1. hexagonal Ta3AsP2 in P-6m2, substitutional Bi impurity at the P site (Bi(P)), 1 in 8: SOGGA substitution energy 4.3 eV
2. Cu2IrBr6 in R-3: rVV10 formation energy -0.5 eV/atom
3. theta-Al2Cu (101), 3.8 Å film: PET-OMat-S (machine-learned potential) surface energy 1.1 J/m2
4. orthorhombic Zr3CAs (110) in Cmcm, 6.6 Å film: DFT-r2SCAN mean distance to the nearest neighbour 2.291 Å, distance between the film's outermost nuclei 5.559 Å, shortest distance between two atoms 2.090 Å
5. orthorhombic NbRhAs2 (001) in Pnma, 12.7 Å film: DFT-r2SCAN surface energy 1.9 J/m2
6. orthorhombic potassium metaniobate, substitutional Bi impurity at the Nb site (Bi(Nb)), 1 in 6: PET-OMat-S (machine-learned potential) substitution energy 6.9 eV
7. tetragonal Pd3Sn (100) in I4/mmm, 6.1 Å film: DFT-HSE06 (remark: doubtful) work function 4.6 eV
8. Hf2InTe4 in P2/m, neutral In-on-Hf antisite (site 2 of 2), 28-atom cell, from the pure elements: BLYP (remark: doubtful: it includes the strain energy of another functional's geometry) formation energy 1.6 eV
9. monoclinic Mg2Si3O8 in C2/m: DFT-r2SCAN volume 9 Å³/atom
10. tetragonal VNi in P4/nmm: PET-OMat-S (machine-learned potential) bulk modulus 198 GPa
11. monoclinic Ga3Al3P2As4 in Pm, substitutional Cd impurity at the Ga site (Cd(Ga)) (site 1 of 3), 8.33% Cd: DFT-HSE06 computed widest gap near the Fermi level 1.746 eV, computed gap between filled and empty levels 0.000 eV
12. orthorhombic NaC (disodium acetylide) in Immm, (010)-oriented surface, 8.1 Å film: DFT (LDA) (remark: doubtful: it includes the strain energy of another functional's geometry) surface energy 0.6 J/m2
13. monoclinic TiCoSi (010) in P21/m, 5.5 Å film: DFT-PBEsol mean distance to the nearest neighbour 2.318 Å, distance between the film's outermost nuclei 4.101 Å, shortest distance between two atoms 2.165 Å
14. Sr2Au3Zn4Sn in P-4m2: DFT-PBEsol formation energy -0.5 eV/atom
15. tetragonal FePt2Ni in P4/mmm, substitutional In impurity at the Ni site (In(Ni)), 1 in 8: DFT-r2SCAN density of states within about 0.4 eV of the Fermi level 0.661 states/eV per atom, spin polarisation near the Fermi level -61.81 %, largest spin moment on one atom 3.499 μB
16. SnGe4Te5 in Cm: DFT-PBEsol shortest distance between two atoms 2.837 Å
17. monoclinic Zr2Ti2C3 (010) in C2/m, 4.8 Å film: DFT-PBEsol work function 3.3 eV
18. rhombohedral HfTi3C2N2 in R-3m, neutral O interstitial (O(i)), 32-atom cell: HSE12 density of states within about 0.4 eV of the Fermi level 0.221 states/eV per atom
19. tetragonal AuPb3 (101) in I-42m, 8.0 Å film: MS-B86bl (remark: doubtful) density of states within about 0.2 eV of the Fermi level 0.431 states/eV per atom
20. trigonal Ta2TiC3 in P-3m1, substitutional N impurity at the C site (N(C)) (site 4 of 4), 1 in 24: r2SCAN+SOC substitution energy -0.9 eV
21. wolframite-type MgMoO4 in P2/c, Pd substituting for Mo, 1 in 4: SCAN+rVV10 (remark: doubtful: it includes the strain energy of another functional's geometry) substitution energy 9.0 eV
22. monoclinic InGa5Al2N8 in Cm, substitutional O impurity at the N site (O(N)) (site 1 of 8), 1 in 16: DFT-r2SCAN lattice constant a 21.66 Å, lattice constant b 3.209 Å, lattice constant c 5.585 Å, mean distance from the doped site to its 4 nearest neighbours 2.046 Å, change in volume per atom 0.995 %
23. hexagonal Mg3La3PdAu2 in P-62m: DFT-PBEsol formation energy -0.6 eV/atom
24. monoclinic Ta5WC6 in C2/m, neutral Ta vacancy (V(Ta)) (site 2 of 3), 36-atom cell: DFT-HSE06 density of states within about 0.4 eV of the Fermi level 0.198 states/eV per atom
25. Cd2Hg2SSe3 in R3m, Br substituting for Se (next to 3 Cd and 1 Hg), 1 in 12: DFT-r2SCAN substitution energy 0.1 eV
26. hcp elemental barium in P63/mmc: MACE-MPA-0 (machine-learned potential) volume 63 Å³/atom [measured: Ba (Im-3m): volume = 63.44 Å³/atom (300 K, diffraction)]
27. Heusler HfNi2Al in Fm-3m, substitutional Zr impurity at the Hf site (Zr(Hf)), 1 in 8: r2SCAN+SOC density of states within about 0.4 eV of the Fermi level 0.649 states/eV per atom
28. cubic LiPtIn2 in Fm-3m, neutral Pt vacancy (V(Pt)), 32-atom cell: DFT-r2SCAN density of states within about 0.4 eV of the Fermi level 0.239 states/eV per atom
29. tetragonal Pt3Au in P4/mmm: DFT-r2SCAN density of states within about 0.2 eV of the Fermi level 1.345 states/eV per atom, mean Fermi velocity 3.407 10⁵ m/s
30. Co2Ni7, (11-20) thin film, about 8 Å thick ({211} on the underlying cubic axes), with Cu for the outermost Ni: DFT-PBEsol computed band gap 0.0 eV
31. rhombohedral Nb2V3Fe in R-3m, substitutional Os impurity at the Fe site (Os(Fe)), 1 in 4: DFT (LDA) (remark: doubtful: it includes the strain energy of another functional's geometry) substitution energy -0.4 eV
32. tetragonal Nb4VMn5 (110) in P4/mmm, 8.5 Å film: r2SCAN+rVV10 (remark: doubtful: the cells may be in different spin or electronic states, so their differences needn't come from the stated change) work function 4.5 eV